Computed values

Crystal, Space group, Case, Theory, Result, measured
β-Si₃N₄, -, -1% [0001] uniaxial strain, GGA-PBEsol, lowest optical phonon at the zone centre (negative if imaginary) 175.9 cm⁻¹; mean lattice thermal conductivity at 300 K 155.1 W/(m K); lattice thermal conductivity across the c axis at 300 K 104.7 W/(m K); lattice thermal conductivity along the c axis at 300 K 255.9 W/(m K); mean lattice thermal conductivity at 300 K with a single isotope of each element 161.8 W/(m K), "unstrained Si3N4 (P63/m): thermal conductivity 29 W/(m K) (ceramic, hot-pressed sintered body), thermal conductivity 69 W/(m K) (in the basal plane, 300 K), thermal conductivity 180 W/(m K) (along c, 300 K)"
V₃NbC₄, Pmm2, -, r²SCAN, lowest optical phonon at the zone centre (negative if imaginary) 127.5 cm⁻¹, -
GaAlTa₈Ge₂, P422, "biaxial ε∥ = +1.2%, (001) plane", r²SCAN, lowest optical phonon at the zone centre (negative if imaginary) 92.36 cm⁻¹, -
NiMn₂Cr, Fm3̄m, "biaxial ε∥ = +3.6%, (001) plane", PET-OMat-S (machine-learned potential), lowest optical phonon at the zone centre (negative if imaginary) 172.0 cm⁻¹, -
NiFe₂V, R3̄m, -, GGA-PBEsol, lowest optical phonon at the zone centre (negative if imaginary) 21.33 cm⁻¹, -
ZnIrBa₂N, P4/mmm, "uniaxial [110] strain of +2%, laterally clamped", r²SCAN, lowest optical phonon at the zone centre (negative if imaginary) 32.46 cm⁻¹, -
ilmenite-type NiMnO₃, -, "biaxial ε∥ = -1%, (0001) plane", PET-OMat-S (machine-learned potential), lowest optical phonon at the zone centre (negative if imaginary) 184.3 cm⁻¹, -
ZnHgSe₂, P4̄m2, at a pressure of 3 GPa, GGA-PBEsol, lowest optical phonon at the zone centre (negative if imaginary) 27.86 cm⁻¹; mean lattice thermal conductivity at 300 K 1.656 W/(m K); lattice thermal conductivity across the c axis at 300 K 1.890 W/(m K); lattice thermal conductivity along the c axis at 300 K 1.189 W/(m K); mean lattice thermal conductivity at 300 K with a single isotope of each element 1.669 W/(m K), -
pyrochlore V₂Lu₂O₇, Fd3̄m, at a pressure of 12 GPa, GGA-PBEsol, lowest optical phonon at the zone centre (negative if imaginary) -316.0 cm⁻¹, -
GaCuNi₂, P4/mmm, +4.5% [110]/[001] shear strain, GGA-PBEsol, lowest optical phonon at the zone centre (negative if imaginary) 159.0 cm⁻¹, -
BiSCl, P63mc, -, rev-vdW-DF2, lowest optical phonon at the zone centre (negative if imaginary) 19.32 cm⁻¹; mean lattice thermal conductivity at 300 K 2.493 W/(m K); lattice thermal conductivity across the c axis at 300 K 3.383 W/(m K); lattice thermal conductivity along the c axis at 300 K 0.715 W/(m K); mean lattice thermal conductivity at 300 K with a single isotope of each element 2.501 W/(m K), -
W10AgAu, C2/m, -, MACE-MPA-0 (machine-learned potential), lowest optical phonon at the zone centre (negative if imaginary) 30.44 cm⁻¹, -